Computed values

According to PET-OMat-S (machine-learned potential), Sc₂MoGa₅ in No. 107 has an average volume per atom of 17.1 Å3/atom. At the HSE level, CdLa₃O in No. 221 (-1% [110] uniaxial strain) shows a computed VBM–CBM gap of 0.00 eV. According to PET-OMat-S (machine-learned potential), Ti4As5 in I4/m (remark: without LO-TO splitting) has a maximum zone-center phonon frequency (no LO-TO splitting) of 280 cm-1. At the PET-OMat-S+D3(BJ) (machine-learned potential) level, zincblende indium mononitride (+0.8% (001) biaxial strain) (remark: without LO-TO splitting) shows a maximum zone-center phonon frequency (no LO-TO splitting) of 447 cm-1. As measured, InN (F-43m) has a highest zone-centre phonon of 457 cm⁻¹ (film, Raman scattering). At the LDA level, VGaF₆ in No. 148 (remark: doubtful: it relaxed to a cell whose proportions differ from the given one's by over 8%) shows a largest on-site spin moment of 1.798 Bohr magnetons. According to r²SCAN, Mn₃Ge in No. 139 (-0.5% (100) biaxial strain) (remark: not the ground state) has a DOS near EF (about ±0.2 eV) of 0.622 states/eV per atom, an average Fermi velocity of 3.548 10⁵ m/s, a spin polarization near EF of -25.24 %, a largest on-site spin moment of 3.462 Bohr magnetons, a strain energy Es of 54.83 meV/atom and a mean in-plane stress (negative in compression) of -8.294 GPa. When unstrained Mn3Ge (D0_22, I4/mmm) is measured, the ordered moment is 1.9 μB (for Mn, 298 K, composition Mn3.4Ge, site II). At the AM05 level, Ca₃Zr₂TiN₆ in No. 12 (remark: doubtful: the gap is so narrow that the bands may be inverted) shows a me* of 0.25 m_0. At the HSE level, Zr₂GaN in No. 166 shows a DOS near EF (about ±0.2 eV) of 0.304 states/eV per atom, an average Fermi velocity of 5.250 10⁵ m/s, a polycrystalline shear modulus in the Voigt-Reuss-Hill approximation of 89.67 GPa, a modulus of elasticity (Hill average) of 225.1 GPa, a second-order elastic constant C11 of 292.8 GPa and a second-order elastic constant C12 of 74.90 GPa.